Benchmark for double perovskite Gd2ZnTiO6

Band gap. Calculations give 3.56 eV with r2SCAN+U+rVV10, 4.80 eV with hybrid DFT (HSE06), 2.97 eV with DFT-PBE, 3.47 eV with DFT (r2SCAN) and 3.58 eV with r2SCAN+U. In the lab it is 3.8 eV (powder, diffuse reflectance).